Computed values

At the r2SCAN level, Ti3AlCrN5 in Cm shows a cell volume per atom of 9.1 Å3/atom.
According to r2SCAN, niobium iron antimonide half-Heusler has a cell volume per atom of 17.3 Å3/atom.
At the SevenNet-l3i5+D3(BJ) (machine-learned potential) level, MgCdO2 in No. 115 shows a cell volume per atom of 14.2 Å3/atom.
According to PBE, Fe6AlAsN2 in No. 121 has a cell volume per atom of 10.5 Å3/atom.
According to PBE, CuAgI2 in No. 115 has a cell volume per atom of 32.3 Å3/atom.
According to PBE, Li4ICl3 in No. 221 has a cell volume per atom of 20.0 Å3/atom.
According to PET-MAD-S 1.6 (machine-learned potential), Cd3HgZnTe5 in Cm has a cell volume per atom of 33.9 Å3/atom.
According to MACE-MPA-0 (machine-learned potential), RuNiCu in No. 107 has a cell volume per atom of 12.3 Å3/atom.
At the PBEsol level, HfNbN2 in Pmmn shows a cell volume per atom of 10.9 Å3/atom.
Measurements on Cu2SnS3 (Cc) find a volume of 20.06 Å³/atom (293 K, diffraction). According to PBEsol, Cu2SnS3 in Cc has a cell volume per atom of 19.6 Å3/atom.
According to PBEsol, SnSi3 in No. 156 has a cell volume per atom of 23.3 Å3/atom.
Experiment gives CaTe (Fm-3m) a volume of 31.93 Å³/atom (diffraction). At the LAK level, B1 calcium monotelluride shows a cell volume per atom of 33.5 Å3/atom.
According to rev-vdW-DF2, In3GaTe2SeS in No. 8 has a cell volume per atom of 31.0 Å3/atom.
At the PBEsol+D3(BJ) level, Cd4Te3S in No. 215 shows a cell volume per atom of 31.0 Å3/atom.
According to LDA, CoNiSi4 in No. 141 has a cell volume per atom of 12.3 Å3/atom.
At the PET-OMat-S (machine-learned potential) level, Y2ScInGa2N6 in No. 8 shows a cell volume per atom of 12.5 Å3/atom.
According to PET-MAD-S 1.6 (machine-learned potential), SnSi5C6 in Pm has a cell volume per atom of 11.2 Å3/atom.
According to PBE+D3(BJ), InGaSe2 in No. 186 has a cell volume per atom of 26.9 Å3/atom.
Measurements on LiH (Fm-3m) find a volume of 8.45 Å³/atom (diffraction). According to PET-MAD-S 1.6+D3(BJ) (machine-learned potential), LiH in Fm-3m has a cell volume per atom of 7.6 Å3/atom.
At the PET-OMat-S (machine-learned potential) level, trizirconium tetranitride in No. 220 shows a cell volume per atom of 16.0 Å3/atom.
According to Stillinger-Weber (force field), Zn2SeS in Cm has a cell volume per atom of 21.5 Å3/atom.
At the PBE level, NiAu in R-3m shows a cell volume per atom of 14.7 Å3/atom.
Measurements on InTe (Fm-3m) find a volume of 29.22 Å³/atom (diffraction). At the r2SCAN+D3(BJ) level, indium(II) telluride in No. 187 shows a cell volume per atom of 35.6 Å3/atom.
At the PBE+D3(BJ) level, Sb4Se3Te3 in No. 8 shows a cell volume per atom of 28.8 Å3/atom.
According to LDA, Pd4Te5Se3 in No. 146 has a cell volume per atom of 21.5 Å3/atom.
According to PBEsol, AlInP2 in No. 115 has a cell volume per atom of 22.8 Å3/atom.
According to PBEsol, TiRuNiAl in P4mm has a cell volume per atom of 13.1 Å3/atom.
At the PBEsol level, iron palladium in No. 166 shows a cell volume per atom of 13.3 Å3/atom.
According to PBE, Lu2GaAlO6 in No. 146 has a cell volume per atom of 11.1 Å3/atom.
According to PBEsol, Ga5As4Sb in R3m has a cell volume per atom of 23.8 Å3/atom.
At the PBE level, Sc2InGaN4 in No. 139 shows a cell volume per atom of 11.6 Å3/atom.
Experiment gives LiPd (Pm-3m) a volume of 13.31 Å³/atom (diffraction). According to PBEsol, B2 LiPd has a cell volume per atom of 12.7 Å3/atom.